Simulation summary

Q: What does HSE06 hybrid DFT give for KNbN2 in Pna21?
A: The theoretical E_gap is 2.9 eV.

Task: estimate the r2SCAN+rVV10 result for Yb2GeS4 in Pnma (remark: with spin-orbit coupling).
Answer: energy above the lowest-energy combination of other phases 57 meV per atom

Q: What does r2SCAN meta-GGA give for Ba3PbBi4O12 in #1?
A: The crystal density is 8.27 g/cm3, the energy above the lowest-energy combination of other phases is 24 meV per atom and the atomization energy per atom is 4.38 eV atom⁻¹.

Q: What does r2SCAN with the RPA's correction give for a neutral vanadium vacancy (Vac_V) in V5Ni2Si in #25?
A: The RPA-corrected vacancy formation energy of the least electronegative element is 1.74 eV.

Task: estimate the r2SCAN meta-GGA result for the (02-21) surface of barium tetragermanate-type BaSi4O9 in #150.
Answer: surface energy per unit area 1.3 J/m^2

Task: estimate the r2SCAN meta-GGA result for MgHf2N3 in #71.
Answer: crystal density 10.44 g/cm3, energy above the lowest-energy combination of other phases 18 meV per atom, atomization energy per atom 6.56 eV atom⁻¹ and electronic DOS g(EF) 0.18 per eV per atom

Q: What does r2SCAN+rVV10 give for BaTeSe3 in #62?
A: The bulk modulus B is 45 GPa.

Task: estimate the HSE06+D3 result for NaMoSe2 in #2.
Answer: theoretical direct band gap 1.29 eV, bandgap calculated with spin–orbit coupling (SOC) 1.27 eV, crystal density 6.20 g/cm3 and energy above the lowest-energy combination of other phases 57 meV per atom

Task: estimate the r2SCAN meta-GGA result for Ni3Ta7O20 in #13 (remark: the magnetic order is undecided).
Answer: maximum magnetic moment on an individual atom 1.59 μB, net magnetization 0.03 T, absolute spin polarisation at the Fermi level 100 % and energy of the lowest non-ferromagnetic order relative to the ferromagnetic state -3 meV per magnetic atom

Task: estimate the DFT (PBEsol) result for Hf6Ta3Sn4C6 in #164.
Answer: phonon contribution to the resistivity at T = 300 K along the best-conducting axis 19.11 μΩ-cm, ratio of the largest to the smallest principal resistivity 2.73, phonon-limited electrical resistivity at 77 K from the Ziman formula 3.83 μΩ-cm, temperature coefficient of resistivity (TCR) due to electron-phonon scattering at 300 K 0.393 % per K, electron momentum relaxation time at 300 K (Drude model) 11.3 fs and ħω_p (PBEsol) 4.22 eV

Task: estimate the r2SCAN+U result for CsRu3O6 in #11.
Answer: theoretical E_gap 1.3 eV

Task: estimate the r2SCAN+rVV10 result for the (001) surface of Au2SiS3 in #2 (remark: may be polar).
Answer: surface energy per unit area 0.4 J/m^2

Q: What does r2SCAN+rVV10 give for MgAl4As4Te in #29?
A: The modulus of rigidity (G) is 33 GPa and the Young modulus is 86 GPa.

Q: What does r2SCAN meta-GGA give for Mg6Cd6Sn12BiP23 in #1?
A: The electronic part of the relative permittivity at the r²SCAN level is 9.44.

Q: What does r2SCAN meta-GGA give for LiRhZn2 in #225?
A: The V/N is 13 Å³ per atom.

Q: What does r2SCAN meta-GGA give for Y9Hf10N20 in #2?
A: The V/N is 13 Å³ per atom.

Q: What does HSE06+D3 give for ordered Cs1.5K0.5WS4 in #15?
A: The V/N is 32 Å³ per atom.

Task: estimate the r2SCAN+rVV10 result for the (211) surface of Nb2VAl in #225.
Answer: surface energy per unit area 2.5 J/m^2

Task: estimate the r2SCAN+rVV10 result for EuGe15SiTe31 in #1.
Answer: energy above the lowest-energy combination of other phases 50 meV per atom

Task: estimate the r2SCAN meta-GGA result for the (110) surface of chalcopyrite CuAlS2 in #122.
Answer: IP 5.7 eV

Q: What does r2SCAN meta-GGA give for Ta2GeC in #194?
A: The crystal density is 13.11 g/cm3, the energy above the lowest-energy combination of other phases is 1 meV per atom, the atomization energy per atom is 7.39 eV atom⁻¹ and the electronic DOS g(EF) is 0.29 per eV per atom.

Q: What does r2SCAN meta-GGA give for PdCu47Ge6 in #1?
A: The modulus of rigidity (G) is 41 GPa and the Young modulus is 113 GPa.

Task: estimate the HSE06 hybrid DFT result for KGeBr3 in #62.
Answer: net magnetic moment μ 0.0 Bohr magnetons per atom

Task: estimate the r2SCAN meta-GGA result for the (211) surface of HfNiAl in #74 (no spin).
Answer: E_vac − EF 4.1 eV

Task: estimate the r2SCAN+U+rVV10 result for NaNi2CoO6 in #10.
Answer: bulk modulus B 73 GPa

Q: What does HSE06 hybrid DFT give for V2O5 in P1?
A: The theoretical E_gap is 2.7 eV.
In experiments on V2O5 (orthorhombic Pmmn), the optical gap is 2.08 eV (powder, 300 K, UV-vis diffuse reflectance).

Q: What does r2SCAN meta-GGA give for Mn2GaCrS4 in #164?
A: The maximum magnetic moment on an individual atom is 4.02 μB, the net magnetization is 0.00 T and the energy of the lowest non-ferromagnetic order relative to the ferromagnetic state is -91 meV per magnetic atom.

Q: What does r2SCAN meta-GGA give for MgNiGa5 in #123?
A: The bulk modulus B is 80 GPa.

Q: What does r2SCAN meta-GGA give for Pd2Cu8AgAu13 in #35?
A: The enthalpy of formation is -0.1 eV atom⁻¹.

Q: What does r2SCANh give for Y4Ta12O35S in Cm?
A: The V/N is 12 Å³ per atom.

Q: What does r2SCAN meta-GGA give for a neutral O vacancy (V_O) in Ca3LaHf4O12 in #6 (O-rich)?
A: The formation energy E_f is 6.0 eV.

Q: What does r2SCAN+U give for FeRh2O4 in I41/amd?
A: The enthalpy of formation is -1.1 eV atom⁻¹.